compound; space group; method; result; experiment
Ge2SeS; P21/m; vdW-DF3-opt2; net magnetic moment 0.0 μB per atom; -
Lu4Cu3AuO12; Pm; r2SCAN; volume 12 Å³ per atom; -
K2TlCl3; Cmmm; r2SCAN+rVV10; volume 26 Å³ per atom; -
BaOs2O6; P63/mcm; r2SCAN; volume 15 Å³ per atom; -
Li3LaBi2; P-3m1; r2SCAN; volume 25 Å³ per atom; volume 24.06 Å³/atom (200 K, diffraction)
PbSO3; P21/m; HSE06; formation energy -1.3 eV per atom; PbSO3 (phase not stated): formation enthalpy -1.389 eV/atom (298 K)
Sr3CaB8O16; P1; GW (G0W0@r2SCAN); calculated band gap 9.7 eV; -
Ba2HfReO6; P4/mmm; HSE06; formation energy -2.8 eV per atom; -
Ba3P4; Fdd2; r2SCAN+rVV10; "density 4.26 g/cm³; energy above competing phases -36 meV/atom; cohesive energy 4.17 eV/atom"; -
Lu3PdAl5; P-62m; r2SCAN; volume 19 Å³ per atom; -
MnCo; Pm-3m; PBE; "largest atomic moment 2.77 μB; magnetisation 2.02 T; size of the spin polarisation at Fermi level 83 %; lead of parallel spins over the best other order 127.9 meV per magnetic atom"; -
V(P2)(PO4); P4/n; r2SCAN+U; net magnetic moment 0.0 μB per atom; -
NaSr2OsO6; P21/c; r2SCAN; net magnetic moment 0.1 μB per atom; -
Co(IO3)2; P21; r2SCAN; formation energy -0.5 eV per atom; Co(IO3)2 (phase not stated): formation enthalpy -520.2 kJ/mol (298.15 K)
BaRh3As2; P6/mmm; r2SCAN; formation energy -0.7 eV per atom; -
Na2NiPdO4; P2/m; r2SCAN+U; "largest atomic moment 1.69 μB; magnetisation 0.00 T; lead of parallel spins over the best other order -3 meV per magnetic atom"; -
BiB2AsO6; P21; HSE06; "calculated least direct gap 5.54 eV; calculated band gap with spin-orbit coupling 4.97 eV; density 2.79 g/cm³; energy above competing phases 43 meV/atom"; -
MnCu3As; P4/nmm; r2SCAN+rVV10; volume 13 Å³ per atom; -
Ti3Pt3Al2; P63/mcm; r2SCAN; formation energy -1.0 eV per atom; -
K2IF2; I4/mmm; HSE06; calculated least direct gap 2.13 eV; -
wurtz-stannite Li2CdGeO4; -; r2SCAN; formation energy -1.9 eV per atom; -
Na2NiPdF6; R3; r2SCAN+U; "largest atomic moment 1.71 μB; magnetisation 0.00 T; lead of parallel spins over the best other order -80 meV per magnetic atom"; -
Cs2CrCl4F2; C2/m; r2SCAN+U+rVV10; "spin polarisation of a current along its best direction 0.0 %; largest altermagnetic splitting 0.00 eV; mean altermagnetic splitting 0.000 eV"; -
GaTiTe; I4/mmm; r2SCAN; formation energy -0.5 eV per atom; -
CaP4; P21/c; HSE06; calculated band gap 1.1 eV; -
Ba2NiO3; Cmcm; the learned potential PET-OMATPES, at its own relaxed structure and not DFT's; "volume, as a learned potential alone relaxes it 17.54 Å³ per atom; formation energy, as a learned potential alone relaxes it -2.232 eV per atom; energy above rivals, as a learned potential alone relaxes it 107 meV per atom"; -
CsUO3I; Cmcm; r2SCAN; "shear modulus 11 GPa; Young's modulus 28 GPa"; -
LiGaO2; Cmc21; r2SCAN+U; net magnetic moment 0.0 μB per atom; -
TbS2; P21/c; PBEsol; energy to lift an f electron into the empty bands, in the Hubbard-I limit 3.9 eV; -
Li3Pd; Fm-3m; PBE; formation energy -0.3 eV per atom; -
SrZnAl; P63/mmc; r2SCAN; volume 26 Å³ per atom; -
BaMnAs2; P21/m; r2SCAN; formation energy -1.0 eV per atom; -